When K₂NiPdF₆ in P4/mmm, no. 123 is calculated with r2SCAN+U, the volume is 14.3 Å³ per atom.

We ran r2SCAN+rVV10 on SrBiCuTe3 in Cmcm and found that its volume is 30.1 Å³ per atom.

When NaCa₂Fe₂O₅ in P1, no. 1 is calculated with r2SCAN+U, the volume is 11.8 Å³ per atom.

We ran r²SCAN on LiAgPdI₆ in R3, no. 146 and found that its r2SCAN high-frequency relative permittivity is 15.68.

When AgFe₂OF₅ in Imm2, no. 44 (element: Fe) is calculated with r2SCAN+U+V, the mean U_LR (r2SCAN) is 5.27 eV and the average metal–ligand intersite Hubbard V from linear response (r2SCAN) is 1.18 eV.

When ScHf₃N₅ in Cm, no. 8 is calculated with HSE06, the computed VBM–CBM gap is 1.85 eV.

We ran r²SCAN on SrCuF₅ in C2/c, no. 15 and found that its maximum local magnetic moment is 1.19 μB, its saturation magnetization is 0.00 T and its E(lowest non-FM order) − E(FM) is -110 meV per magnetic atom.

When BaAc₂Cu₂O₆ in I4/mmm, no. 139 is calculated with r²SCAN, the maximum local magnetic moment is 0.49 μB, the saturation magnetization is 0.00 T and the E(lowest non-FM order) − E(FM) is -67 meV per magnetic atom.

When Pb₃TiO₅ in P1, no. 1 is calculated with r2SCAN+rVV10, the formation enthalpy is -1.96 eV atom⁻¹.

When NaBO₂ in P2₁/c, no. 14 is calculated with r²SCAN, the formation enthalpy is -2.39 eV atom⁻¹. In experiments on NaBO2 (R-3c), the formation enthalpy is -975.7 kJ/mol (298 K).

We ran HSE06 on CsGeBr₂Cl in Pmn2₁, no. 31 and found that its computed smallest direct gap is 1.80 eV.

When Mn₂O₃ in Fdd2, no. 43 is calculated with r2SCAN+U, the formation enthalpy is -1.95 eV atom⁻¹. In experiments on Mn2O3 (phase not stated), the formation enthalpy is -959 kJ/mol (298 K).

We ran r²SCAN on TlCa₂AsTe₄ in Cm, no. 8 and found that its mass density is 5.57 g/cc, its signed distance to the hull of all other phases (positive above) is 28 meV atom⁻¹ and its cohesive energy Ec is 3.28 eV atom⁻¹.

We ran r²SCAN on Co3Si in Fm-3m and found that its formation enthalpy is -0.24 eV atom⁻¹.

We ran r²SCAN on Zr₃Ni₂Al₉Si₂ in I4/mmm, no. 139 and found that its volume is 16.2 Å³ per atom.

When LuRuGe in Pnma, no. 62 is calculated with r²SCAN, the volume is 17.8 Å³ per atom. Experimentally, it has a volume of 17.81 Å³/atom (diffraction).